[LDA] titanium(IV) selenide (#194), freestanding sheet, 2L (remark: doubtful): work function = 5.91 eV
[PBEsol+DMFT] SrFe2O6 (P-31m): largest lasting moment of a d shell in the paramagnet = 2.810 μB, largest instantaneous moment of a d shell = 3.081 μB
[r2SCAN] Mo2N3 (Cm), (010) surface, 17.1 Å film: mean distance to the nearest neighbour = 2.011 Å, distance between the film's outermost nuclei = 15.73 Å, shortest distance between two atoms = 1.887 Å
[r2SCAN] SmSeO₃Cl (#62): formation energy = -2.11 eV per atom
[PBEsol] (110) Y₈FeGa₂ surface (#12), 4.8 Å slab: work function = 3.02 eV
[HISS] (001) dilead trioxide surface (#62), 11.7 Å slab (remark: doubtful: the cells may differ in a second way, such as a distortion that only some of them made, so their differences needn't come from the stated change): electron affinity = 3.49 eV
[HSE06] (101̄0) Y₃MnAl₃Si₂ surface (#189), 17.7 Å slab (remark: not the ground state; doubtful): work function = 2.90 eV
[WC] SnGa₂O₄ (#40), N_{O} (site 1 of 3), 1/24 substitution: calculated widest gap near the Fermi level = 2.314 eV, calculated gap between filled and empty levels = 0.333 eV
[LDA] AgHg2AlTe4 (I-42m): calculated band gap = 0.18 eV
[HSE06] Mn5Si3-type Zr₅Si₃ (#193), Mn_{Si}, 1/12 substitution: substitution energy = 3.18 eV
[PBEsol] (101) RhPt surface (#129), 10.2 Å slab: surface energy = 2.45 J/m²
[r2SCAN+D3(BJ)+SOC] Sc₄Ag₂CuAl (#166), Au_{Ag}, 1/8 substitution (remark: doubtful: it includes the strain energy of another functional's geometry): substitution energy = -1.34 eV
[HSE06] (110) manganese aluminum surface (#221), 18.5 Å slab: calculated band gap = 0.00 eV
[PET-MAD-S 1.6 (machine-learned potential)] La₆P₅S (#12), V_{P}⁰ (site 3 of 3), 36-atom cell, chemical potentials of the pure elements: formation energy = 3.92 eV
[LDA] CdTiAlGa (#25): density of states within about 0.4 eV of the Fermi level = 0.397 states/eV per atom
[HISS] orthorhombic copper metagermanate (#51), Bi_{Cu}, 1/6 substitution (remark: not the ground state): calculated gap between filled and empty levels = 0.831 eV, net spin moment of the cell = 4 μB, largest spin moment on one atom = 0.798 μB
[PBEsol] Ca₃La₆B₂CSn₃ (#12): volume = 27.1 Å³ per atom
[MS1] ordered Sn₀.₅Ge₀.₁₂₅Si₀.₃₇₅ (#160) (remark: doubtful: the average over energy may be far from the value at the Fermi level itself, and can even change the other way): density of states within about 0.4 eV of the Fermi level = 0.196 states/eV per atom
[MVS] Be2CdHgTe4 (I-4), neutral Hg vacancy, 40-atom cell: calculated widest gap near the Fermi level = 2.470 eV, calculated gap between filled and empty levels = 0.000 eV
[MS1] Zr4Co7Ge6 (Im-3m), In substituting for Zr, 1 in 8 (remark: doubtful: it includes the strain energy of another functional's geometry): substitution energy = 2.86 eV
[r2SCAN+rVV10] CaYAsS (R3m): calculated band gap = 0.62 eV
[r2SCAN] (001) rock-salt tantalum(IV) carbide surface, 8.9 Å slab: work function = 3.46 eV; vs experiment: work function 4.3 eV ((001) face, experiment quoted from Aizawa)
[HSE06] NbMo₂Se₄Te₂, V_{Te}⁰ in a sheet, 27-atom cell, chemical potentials of the pure elements (remark: doubtful: it includes the strain energy of another functional's geometry): formation energy = 2.11 eV
[PBEsol] (101̄0) NbV₅ surface (#164), 7.4 Å slab: surface energy = 2.82 J/m²